DFT results

Within MACE-MPA-0 (machine-learned potential), Cs2O3Sn2 (space group #166) is found to have a volume of 29.1 Å³ per atom. In the lab, Cs2O3Sn2 (Pnma) shows a volume of 26.63 Å³/atom (diffraction).

B2NP (space group #26) (-3.6% biaxial strain in the (100) plane) was studied in GFN1-xTB (tight binding), where its energy relative to the unstrained cell equals 47.66 meV/atom and its mean in-plane stress, positive in tension equals -25.39 GPa.